Calculated properties

DFT (PBEsol) run on SrPt2B2C (I4/mmm) finished: electron-phonon resistivity at 300 K = 14.2 μΩ-cm
r2SCAN meta-GGA run on Au1 Cu2 Mg3 (#164) finished: electron-phonon resistivity at 300 K = 5.4 μΩ-cm
DFT (PBEsol) run on C4 Hf3 Ta1 (#47) finished: electron-phonon resistivity at 300 K = 13.9 μΩ-cm
r2SCAN meta-GGA run on Ag1 Ca1 Ga3 (#119) finished: electron-phonon resistivity at 300 K = 15.8 μΩ-cm
r2SCAN meta-GGA run on Mo1 N1 Zr1 (#129) finished: electron-phonon resistivity at 300 K = 19.4 μΩ-cm
DFT (PBEsol) run on C1 Hf1 N2 Zr3 (#44), keeping the HfNb3CN2 lattice finished: electron-phonon resistivity at 300 K = 35.0 μΩ-cm
DFT (PBEsol) run on Ga1 Sb1 Zr6 (#200) (remark: doubtful) finished: electron-phonon resistivity at 300 K = 95.6 μΩ-cm
r2SCAN meta-GGA run on Al1 C1 Ta2 (#160) finished: electron-phonon resistivity at 300 K = 13.6 μΩ-cm [experimental value: Al1 C1 Ta2 (P63/mmc): resistivity 25.6 μΩ cm (ceramic)]
DFT (PBEsol) run on C2 In1 Nb4 S1 (#187) finished: electron-phonon resistivity at 300 K = 20.6 μΩ-cm
DFT (PBEsol) run on Hf3 N4 Ta1 (#25), +2.25% uniaxial deformation along [100], cell otherwise fixed finished: electron-phonon resistivity at 300 K = 19.7 μΩ-cm
DFT (PBEsol) run on Ga2 N1 Sc6 (#225) finished: electron-phonon resistivity at 300 K = 50.4 μΩ-cm
r2SCAN meta-GGA run on MnP-type nickel monosilicide (#62), +1.5% equibiaxial strain in (001) finished: electron-phonon resistivity at 300 K = 9.5 μΩ-cm [experimental value: NiSi (Pnma): resistivity 20.3 μΩ cm (bulk material, depends strongly on preparation)]
r2SCAN meta-GGA run on La3Te2S (P-3m1), at 6 GPa finished: electron-phonon resistivity at 300 K = 33.6 μΩ-cm
r2SCAN meta-GGA run on Ba4AgZn (P4/mmm) finished: electron-phonon resistivity at 300 K = 74.3 μΩ-cm
DFT (PBEsol) run on RuO2 (P42/mnm), +2% biaxial strain in the (110) plane finished: electron-phonon resistivity at 300 K = 38.2 μΩ-cm [experimental value: unstrained RuO2 (P42/mnm): resistivity 35.2 μΩ cm (295 K)]
DFT (PBEsol) run on Li1 Rh1 (#187) finished: electron-phonon resistivity at 300 K = 8.5 μΩ-cm
DFT (PBEsol) run on Cu2 Sb1 Te1 (#38) finished: electron-phonon resistivity at 300 K = 17.8 μΩ-cm
r2SCAN meta-GGA run on Cd2 La1 (#191) finished: electron-phonon resistivity at 300 K = 54.7 μΩ-cm
r2SCAN meta-GGA run on Pt3 Zn1 (#139) finished: electron-phonon resistivity at 300 K = 41.5 μΩ-cm
DFT (PBEsol) run on Pt2B (Pnnm) finished: electron-phonon resistivity at 300 K = 12.9 μΩ-cm
r2SCAN meta-GGA run on Au1 Ge1 La1 Zn2 (#44) finished: electron-phonon resistivity at 300 K = 22.3 μΩ-cm
DFT (PBEsol) run on Mo6RuAlC4 (P-6m2), on the lattice of Ti6RuAlC4 (remark: doubtful) finished: electron-phonon resistivity at 300 K = 92.5 μΩ-cm
r2SCAN meta-GGA run on Mg1 Pd2 Sr1 (#166) finished: electron-phonon resistivity at 300 K = 10.3 μΩ-cm
DFT (PBEsol) run on C2 In1 Nb4 Te1 (#187) finished: electron-phonon resistivity at 300 K = 39.5 μΩ-cm